DFT results

formula & space group & method & remark & result & measured \\
\hline
skutterudite IrSb$_3$ & - & PBE & - & a-axis lattice constant 9.394 Å & a = 9.253 Å \\
B20 RuGe & P2$_1$3 & B3LYP & - & a-axis lattice constant 4.922 Å & a = 4.85 Å (cubic) \\
orthoferrosilite (FeSiO$_3$) & - & rev-vdW-DF2 & it relaxed far from the starting structure & a-axis lattice constant 5.313 Å; cell length b 19.046 Å; cell parameter along the c axis 8.776 Å & a = 5.239, b = 18.417, c = 9.073 Å (diffraction, on the paper's own axes) \\
rock salt UN & - & optB86b-vdW & - & a-axis lattice constant 4.846 Å & a = 4.89 Å (rocksalt, 300 K) \\
Na$_2$CdGe$_2$Se$_6$ & Cc & HSE06 & - & a-axis lattice constant 7.765 Å; cell length b 13.308 Å; cell parameter along the c axis 12.260 Å; beta 98.89 ° & - \\
corundum-type V$_2$O$_3$ & R$\bar{3}$c & rev-vdW-DF2 & - & a-axis lattice constant 4.851 Å; cell parameter along the c axis 14.236 Å & a = 4.954 Å (corundum, X-ray diffraction) \\
CrBr3 & R-3 & r2SCAN-L & - & a-axis lattice constant 6.396 Å; cell parameter along the c axis 19.339 Å & a = 6.26, c = 18.2 Å (BiI3 type, rhombohedral, hexagonal axes) \\
alpha-Ta & - & PBEsol & - & a-axis lattice constant 3.282 Å & a = 3.304 Å \\
chalcopyrite AgInS$_2$ & - & B3LYP & - & a-axis lattice constant 6.029 Å; cell parameter along the c axis 11.501 Å & a = 5.82, c = 11.17 Å (chalcopyrite, 298 K) \\
CaIrO$_3$ & Cmcm & SCAN & - & a-axis lattice constant 3.167 Å; cell length b 9.787 Å; cell parameter along the c axis 7.241 Å & a = 3.136, b = 9.882, c = 7.299 Å (205 K, diffraction, on the paper's own axes) \\
NaIn(TeO$_3$)$_2$ & Pbca & r2SCAN & - & a-axis lattice constant 8.314 Å; cell length b 13.644 Å; cell parameter along the c axis 10.667 Å & a = 8.265, b = 13.568, c = 10.673 Å (298 K, diffraction, on the paper's own axes) \\
Mg2GeSe4 & Pnma & MS2 & - & a-axis lattice constant 13.461 Å; cell length b 7.825 Å; cell parameter along the c axis 6.318 Å & - \\
Ni$_3$S$_4$ & Fd$\bar{3}$m & HSE06+D3 & D3 may have made this false & a-axis lattice constant 9.531 Å & a = 9.48 Å \\
HoRh & Pm-3m & OFR2 & - & a-axis lattice constant 3.365 Å & a = 3.377 Å (CsCl type, 298 K) \\
C15 ZrCo$_2$ & Fd$\bar{3}$m & LAK & - & a-axis lattice constant 7.130 Å & a = 6.953 Å (C15) \\
Cs$_2$In$_2$(Te$_4$O$_{10}$)(TeO$_3$)$_2$ & P$\bar{1}$ & r2SCAN+D3 & - & a-axis lattice constant 5.811 Å; cell length b 7.745 Å; cell parameter along the c axis 11.299 Å; angle between the b and c axes 79.53 °; beta 89.38 °; unit cell angle ∠(a, b) 69.22 ° & - \\
1T-PtS$_2$ & - & rVV10 & - & a-axis lattice constant 3.629 Å; cell parameter along the c axis 5.013 Å & a = 3.54, c = 5.02 Å (CdI2 type (C6)) \\
CsYZnSe$_3$ & Cmcm & LDA & - & a-axis lattice constant 4.047 Å; cell length b 15.435 Å; cell parameter along the c axis 10.682 Å & a = 4.141, b = 15.815, c = 10.928 Å (153 K, diffraction, on the paper's own axes) \\
BaMn$_2$As$_2$ & I4/mmm & vdW-DF-cx & - & a-axis lattice constant 4.030 Å; cell parameter along the c axis 13.087 Å & a = 4.169, c = 13.473 Å (tetragonal ThCr2Si2-type, single crystal, 293 K, single-crystal x-ray diffraction) \\
Th$_2$Se$_5$ & Pbcn & PBE & - & a-axis lattice constant 8.018 Å; cell length b 10.779 Å; cell parameter along the c axis 8.020 Å & a = 7.922, b = 10.716, c = 7.938 Å (diffraction, on the paper's own axes) \\
La$_2$O$_2$(SO$_4$) & C2/c & optB86b-vdW & - & a-axis lattice constant 14.362 Å; cell length b 4.280 Å; cell parameter along the c axis 8.372 Å; beta 107.07 ° & a = 14.349, b = 4.285, c = 8.386 Å (powder, neutron and X-ray diffraction, on the paper's own axes) \\
orthorhombic GdMnO$_3$ & - & revPBE & - & a-axis lattice constant 5.998 Å; cell length b 7.492 Å; cell parameter along the c axis 5.412 Å & a = 5.318, b = 5.866, c = 7.431 Å (orthorhombic distorted perovskite (Pbnm), single crystal, Pbnm setting, on the paper's own axes) \\
cadmoindite (CdIn$_2$S$_4$) & - & r2SCANh & - & a-axis lattice constant 10.889 Å & a = 10.797 Å \\
antifluorite Na$_2$Se & Fm$\bar{3}$m & BEEF-vdW & - & a-axis lattice constant 6.873 Å & a = 6.823 Å (antifluorite) \\
chalcostibite CuSbS$_2$ & Pnma & r2SCAN+D4 & - & a-axis lattice constant 6.047 Å; cell length b 3.773 Å; cell parameter along the c axis 14.423 Å & a = 6.021, b = 3.802, c = 14.501 Å (orthorhombic chalcostibite, powder XRD, on the paper's own axes) \\
USi2 & I41/amd & OFR2 & - & a-axis lattice constant 3.934 Å; cell parameter along the c axis 14.060 Å & a = 3.922, c = 14.154 Å \\
Nb$_2$SnC MAX phase & - & AM05 & - & a-axis lattice constant 3.223 Å; cell parameter along the c axis 13.771 Å & a = 3.245, c = 13.77 Å (hexagonal H-phase (Cr2AlC type, MAX phase), ceramic, powder X-ray diffraction) \\
calcite-type FeBO$_3$ & R$\bar{3}$c & revPBE+D3 & D3 may have made this false & a-axis lattice constant 4.674 Å; cell parameter along the c axis 14.589 Å & a = 4.626, c = 14.493 Å (rhombohedral calcite structure, single crystal) \\
chalcopyrite CuFeS$_2$ & - & rVV10 & - & a-axis lattice constant 5.289 Å; cell parameter along the c axis 10.408 Å & a = 5.29, c = 10.422 Å (chalcopyrite, tetragonal, 300 K, powder neutron diffraction) \\
perovskite LaInO$_3$ & - & MS2 & - & a-axis lattice constant 5.939 Å; cell length b 8.245 Å; cell parameter along the c axis 5.714 Å & a = 5.941, b = 8.219, c = 5.725 Å (orthorhombic perovskite, single crystal, Pnma setting, on the paper's own axes) \\
BiMnO$_3$ & C2/c & PBE+U & - & a-axis lattice constant 9.743 Å; cell length b 5.734 Å; cell parameter along the c axis 10.040 Å; beta 111.34 ° & a = 9.552, b = 5.627, c = 9.878 Å (single crystal, 300 K, single-crystal X-ray diffraction, on the paper's own axes) \\
half-Heusler ErPdSb & - & MS2 & - & a-axis lattice constant 6.469 Å & a = 6.472 Å (single crystal, single-crystal X-ray diffraction) \\